HSE06 gives a 2D sheet of Cd1 S1 Se1 Sn1 (+0.8% biaxial strain in its plane) a theoretical smallest direct gap of 1.241 eV.

GLLB-SC predicts that ordered Ga1.5Al0.5O3 (space group Cm) has a theoretical smallest direct gap of 5.303 eV. In experiments on Ga1.5Al0.5O3 (alloy, monoclinic beta, C2/m), the band gap is 5.15 eV (film, XPS energy loss onset).

PBE predicts that MgCd7Se3Te5 (space group Cm) (+1% uniaxial strain along [010]) has a lattice constant a of 14.87 Å, a lattice constant b of 9.196 Å, a lattice constant c of 7.858 Å, a density of 5.212 g/cm³, a mean distance to the nearest neighbour of 2.750 Å and a shortest distance from Mg to its first shell of neighbours of 2.666 Å.

PBE predicts that In1 Li2 Pb1 (space group Fm-3m) (+1% biaxial strain in the (001) plane) has an energy relative to the unstrained cell of 0.576 meV/atom and a mean in-plane stress, positive in tension of 0.327 GPa.